Computed values

When Sn7Ru3 (Im-3m) is measured, the volume is 20.46 Å³/atom (293 K, diffraction). Within BEEF-vdW, Sn7Ru3 in Im-3m, #229 is found to have a volume per atom of 22 A^3/atom.

Measurements on MnSi (P213) find a volume of 11.82 Å³/atom (diffraction). Within r²SCAN+rVV10, B20 MnSi in P2_13, #198 is found to have a volume per atom of 12 A^3/atom.